Calculated properties

orthorhombic TiNiSi (space group Pnma, no. 62), (100)-oriented surface, 9.1 Å thick film
functional: LDA
remark: doubtful: it includes the strain energy of another functional's geometry
γ<sub>surf</sub>: 3.11 J/m^2

TiO<sub>2</sub> (titanium dioxide) (space group P3<sub>2</sub>21, no. 154)
functional: PBEsol
atomic volume: 19.7 Å3/atom
expt.: TiO2 (P42/mnm): volume 10.39 Å³/atom (300 K, diffraction)

alpha-tin monoxide (space group P4/nmm, no. 129), sheet, layer count 1
functional: PBEsol+D3(BJ)
calculated direct band gap: 3.117 eV
expt.: bulk SnO (P4/nmm): smallest direct gap 2.5 eV

ordered Ge<sub>0.5</sub>Si<sub>2.5</sub>N<sub>4</sub> (space group I-4, no. 82), S replacing N (S<sub>N</sub>) (next to 1 Ge and 2 Si), 1-in-16 replacement
functional: PBEsol
remark: doubtful
substitutional energy: 4.47 eV

HfSiO<sub>4</sub> (hafnium silicate) (space group Cmmm, no. 65), Sb replacing Si (Sb<sub>Si</sub>), 1-in-4 replacement
functional: PBE
calculated largest energy gap near the Fermi level: 0.894 eV
calculated HOMO-LUMO energy gap ΔE<sub>HL</sub>: 0.000 eV
expt.: undoped HfSiO4 (amorphous): band gap 6.0 eV

CoAg (space group P-6m2, no. 187)
functional: PBE
average electron speed at the Fermi level: 3.470 10⁵ m/s
spin polarisation in the vicinity of the Fermi level: -69.47 %
highest spin magnetic moment among all atomic sites: 1.787 μ_B

Ge3Si3N8 (space group Pm), neutral Ge vacancy (site 1 of 3), 28-atom cell, from the pure elements
functional: PET-OMat-S+D3(BJ) (machine-learned potential)
defect formation enthalpy ΔH<sub>f</sub>: 9.17 eV

FeCo<sub>2</sub>Ni<sub>5</sub> (space group Pm, no. 6)
functional: MACE-MPA-0 (machine-learned potential)
Hill-averaged shear modulus G<sub>H</sub>: 98.22 GPa
Hill Young's modulus E<sub>H</sub>: 253.5 GPa

ordered PbCd<sub>0.5</sub>Hg<sub>1.5</sub>SeTe<sub>2</sub> (space group Cm, no. 8)
functional: PBE0
calculated energy gap: 1.89 eV

La<sub>2</sub>Hf<sub>3</sub>CN<sub>4</sub> (space group R-3m, no. 166)
functional: PBEsol
lattice constant a: 3.304 angstrom
cell parameter along the c axis: 43.10 angstrom

KNaGa3 (space group I4/mmm)
functional: LDA
compression modulus: 32 GPa

ordered Ga<sub>0.4</sub>Al<sub>0.6</sub>Sb (space group C2, no. 5), (100)-oriented surface, 4.8 Å thick film
functional: PBE
remark: doubtful: it includes the strain energy of another functional's geometry
γ<sub>surf</sub>: 0.76 J/m^2

ordered W<sub>0.75</sub>Mo<sub>0.25</sub>STe (space group P3m1, no. 156), neutral native Mo interstitial (Mo<sub>i</sub>), 36-atom cell, chemical potentials of the pure elements
functional: r2SCAN
remark: doubtful: it includes the strain energy of another functional's geometry
defect formation enthalpy ΔH<sub>f</sub>: 2.51 eV

SnCSi6 (space group R3m), neutral Si vacancy (next to 3 Si and 1 Sn), 32-atom cell
functional: vdW-DF-cx
electronic density of states near the Fermi level (within about 0.4 eV): 0.242 states/eV per atom

21R-silicon carbide, N replacing C (N<sub>C</sub>) (site 5 of 7), 14.3% N doping
functional: PBE
lattice constant a: 3.093 angstrom
cell parameter along the c axis: 52.59 angstrom
⟨d⟩ from the doped site to its 4 NNs: 1.884 angstrom
relative variation of the volume per atom: -1.081 %

Sr2CuO3 (space group Immm), (010) surface, 8.0 Å film
functional: PBE+D3(BJ)
ionization potential (IP): 3.59 eV